At the GFN1-xTB (tight binding) level, a sheet of WZrS4 (-0.5% uniaxial strain in its plane, at right angles to a shortest lattice vector) shows a calculated energy band gap of 0.32 eV.
At the LDA level, Pb2Si3C3Sn2 (No. 160) shows a ρ of 7.244 g cm⁻³, an average nearest-neighbor distance of 2.251 Å, a lattice constant a of 3.205 Å, a c lattice constant of 59.69 Å and a mean distance between the Pb site and its first-shell neighbors of 3.267 Å.
At the MACE-MPA-0+D3(BJ) (machine-learned potential) level, SnCO4 (No. 82) shows a Voigt–Reuss–Hill shear modulus of 12.95 GPa, a polycrystalline Young's modulus (Hill) of 34.74 GPa, an elastic constant C11 of 80.56 GPa, an elastic constant C12 of 12.92 GPa, an elastic constant C13 of 30.24 GPa and an elastic constant C33 of 36.16 GPa.
According to PBE, GaAlNP (No. 25) (-1% equibiaxial strain in (001)) has a longest P–neighbour distance in the first coordination sphere of 2.312 Å and an out-of-plane strain ε_⊥ for the (001) orientation of 1.061 %.
According to PBEsol, EuGe2-type CaSi2 (No. 164) (-2.25% equibiaxial strain in (11-20)) has an out-of-plane strain ε_⊥ for the (11-20) orientation of 1.721 %.
According to GW (G0W0@PBE), SnSi3C4 (P3m1) (+3% biaxial strain in the (0001) plane, other dimensions held) has a calculated direct band gap of 3.385 eV.
According to PBEsol, InAlN2 (P3m1) (+1% biaxial strain in the (0001) plane, other dimensions held) has a calculated energy band gap of 0.92 eV. In experiments on Al0.5In0.5N (alloy, wurtzite, P63mc), the optical gap is 2.56 eV (film, sputtered on sapphire, degenerate n-type 10^20-10^21 cm-3, Burstein-Moss shifted).
According to PBE, rock-salt ZrN (No. 225) has a bulk modulus B of 250 GPa. In the lab, ZrN (Fm-3m) shows a bulk modulus of 216 GPa (single crystal, from measured single-crystal elastic constants).